Task: estimate the PBEsol result for KTlCl₄ in I4₁/a, No. 88.
Answer: volume per atom 29.9 A^3/atom
As measured, it has a volume of 30.33 Å³/atom (diffraction).